Calculated properties

compound, space group, case, measured, functional, remark, computed VBM–CBM gap [eV]
YLuAl2O6, #164, (0001) plane strained biaxially by -3.6%, -, revPBE, -, 4.01
ferroelectric orthorhombic hafnium dioxide, -, strained +3% in shear between [100] and [010], unstrained HfO2 (phase not stated): band gap = 5.8 eV (approximate value), DFT-PBEsol, -, 4.39
W2S3Se, -, "freestanding sheet, biaxially strained in plane by +1.5%", -, GFN1-xTB (tight binding), -, 1.84
Ni4AgCuSn2, #123, (100) plane strained biaxially by -1%, -, DFT-PBE, -, 0.00
barium ditelluride, #140, (001) plane strained biaxially by -1%, -, PBE0, -, 1.50
SnGeSi6, #111, -, -, DFT-r2SCAN, -, 0.32
Hf4ZrN5, #166, (0001) plane strained biaxially by -1.5%, -, DFT-PBE, -, 0.00
NiCu3, #12, (001) plane strained biaxially by +0.75%, "unstrained Cu0.75Ni0.25 (alloy, Fm-3m): band gap = 0 eV (metallic, no gap)", DFT-PBE, -, 0.00
VZn3, #221, "-4.5% biaxial strain parallel to (001), zero out-of-plane strain", -, DFT-PBEsol, -, 0.00
cinnabar-type mercuric telluride, -, at the lattice parameters of CdTe, "unstrained HgTe (zincblende, F-43m): band gap = 0.0 eV (298 K, zero-gap, direct)", GW (G0W0@PBE), -, 0.65
Nb2Se3S, -, freestanding sheet, -, revPBE, -, 0.00
CsPbClBr2, #123, "ε_[100] = -1.5%, uniaxial", "unstrained CsPbClBr2 (alloy, Pnma): band gap = 2.59 eV", DFT-r2SCAN, -, 1.98
lanthanum copper oxysulfide, #129, -, "band gap = 3.1 eV (ZrCuSiAs type, direct)", GW (G0W0@PBE), -, 2.50
paraelectric LN, #167, pressure: 6 GPa, LiNbO3 (R3c) at ambient pressure: optical gap = 3.79 eV, HSE06@PBE, -, 4.62
HAlO2, #31, -, -, r²SCAN+rVV10, -, 6.81
Cd3ZnTe4, Pm, -, -, DFT-PBEsol, -, 0.69
MoSeTe, #156, (0001) plane strained biaxially by -1.5%, -, DFT (LDA), -, 0.23
Ca2TiMnO6, #123, -, -, DFT-PBEsol, doubtful: the gap is so narrow that the bands may be crossed or inverted, 0.12
GeBi2Sb2Te7, #156, (0001) plane strained biaxially by -1.5%, -, HSE06@PBE, "doubtful: the step to a band edge, which was taken from another method's bands, may not hold here", 0.51
PtSeTe, #156, pressure: 3 GPa, -, optB88-vdW, -, 0.00
ZrSi2O6, #21, -, -, HSE06@PBE, -, 6.78
Si3GeSn2, #44, "ε_[001] = +1.6%, uniaxial", -, WC, -, 0.00
SnHfSiO6, #3, at the lattice parameters of SnGeSiO6, -, mBJ, -, 5.89
Ca2ScVO6, #87, -, -, DFT-PBE, -, 1.59